Computed values

Calculations on CoVSi (Pnma) with PBEsol yield a lattice constant a of 5.892 Å, a lattice constant b of 3.520 Å, a lattice constant c of 6.751 Å, a density of 6.545 g/cm³, a mean distance to the nearest neighbour of 2.310 Å and a shortest distance between two atoms of 2.221 Å. Experimentally, CoVSi (Pnma) has a = 5.954, b = 3.596, c = 6.856 Å (293 K, diffraction, on the paper's own axes).
With PET-OMat-S (machine-learned potential), we obtain for NiMoTi<sub>2</sub>Si<sub>4</sub> (Pm) a volume of 14.3 Å³ per atom.
With PBEsol, we obtain for rhombohedral SnCdO<sub>3</sub> a density of 7.173 g/cm³, a mean distance to the nearest neighbour of 2.088 Å, a lattice constant a of 5.475 Å, a lattice constant c of 14.94 Å and a mean distance from Cd to its 6 nearest neighbours of 2.335 Å. Experimentally, it has a = 5.454, c = 14.968 Å (ilmenite). Experimentally, SnCdO3 (perovskite type, Pnma) has a density of 7.615 g/cm³ (X-ray cell volume).
With MACE-MPA-0 (machine-learned potential), we obtain for molybdenum replacing zirconium in ZrHf<sub>2</sub>CN<sub>2</sub> (I4/mmm) (substitution level 1/5) a substitution energy of 1.98 eV.